DFT results

Q: What does r2SCAN+D3(BJ) give for ilmenite-type ZnSiO3 (R-3) (under 10 GPa pressure)?
A: The lowest zone-center optical phonon frequency (negative if imaginary) is 168.6 cm-1, the average electronic part of the relative permittivity is 3.482, the mean long-wavelength refractive index is 1.866 and the Δn (ne − no) is 0.015.
In the lab, ZnSiO3 (amorphous) at ambient pressure shows a refractive index of 1.65 (at 589 nm).

Q: What does rev-vdW-DF2 give for Al3N2As (P3m1)?
A: The D(E) averaged from about 0.2 eV below to about 0.2 eV above EF is 0.171 states/eV per atom.

Task: estimate the optB88-vdW result for ordered Sn0.2Ge0.8 (R3m).
Answer: calculated energy gap 0.00 eV

Q: What does r2SCAN+D3(BJ) give for TaSe2 (R-3m) (+2% biaxial strain in the (0001) plane)?
A: The calculated energy gap is 0.00 eV.
When unstrained TaSe2 (phase not stated) is measured, the band gap is 0 eV (a metal, no gap).

Q: What does GGA-PBEsol give for Hf2CuAs4 (P-4m2)?
A: The resistivity ρ at 300 K is 14.0 μΩ cm.

Task: estimate the HSE result for ScMnPb (P63/mmc).
Answer: D(E) averaged from about 0.4 eV below to about 0.4 eV above EF 0.620 states/eV per atom, near-EF spin polarization -39.85 % and highest spin moment of any atom 4.494 Bohr magnetons

Task: estimate the DFT-LDA result for ZnGa2SnN4 (I-4) (remark: without LO-TO splitting).
Answer: highest Γ-point phonon frequency 666 cm-1

Q: What does r²SCAN give for V2AlC (R-3m) (at the lattice parameters of Ti2AlC)?
A: The phonon-limited in-plane resistivity ρab at room temperature is 71.37 μΩ cm, the phonon-limited resistivity along the c axis at room temperature is 56.55 μΩ cm, the electron-phonon coupling parameter is 0.721 and the conduction-electron mean free path at room temperature is 2.126 nm.
As measured, unstrained V2AlC (P63/mmc) has a resistivity of 26 μΩ cm (295 K).

Task: estimate the GGA-PBEsol result for Li5In4 (P-3m1).
Answer: phonon-limited in-plane resistivity ρab at room temperature 13.09 μΩ cm, phonon-limited resistivity along the c axis at room temperature 13.41 μΩ cm, electron-phonon coupling parameter 0.254 and conduction-electron mean free path at room temperature 18.24 nm

Q: What does PET-MAD-S 1.6 (machine-learned potential) give for ordered Cd0.4Hg0.4Zn0.2S (Cm)?
A: The atomic volume is 24.4 Å³/atom.

Q: What does HSE give for Y2IrAgC (P4/mmm) (remark: without LO-TO splitting)?
A: The highest Γ-point phonon frequency is 823 cm-1.

Q: What does r²SCAN give for Ca2AlBiO6 (R3)?
A: The E_f is -2.49 eV atom⁻¹.

Task: estimate the HSE result for CaPtSi (P4/nmm).
Answer: atomic volume 20.5 Å³/atom

Q: What does DFT-LDA give for ordered LiBa0.5Ca0.5P (P-3m1)?
A: The bulk elastic modulus is 52 GPa.

Task: estimate the r²SCAN result for ordered RbAl0.25Ga0.75Si0.5Ge0.5 (Imm2) (remark: without LO-TO splitting).
Answer: highest Γ-point phonon frequency 436 cm-1

Task: estimate the GGA-PBEsol result for HfNiTi2Si4 (Pm).
Answer: E_f -0.60 eV atom⁻¹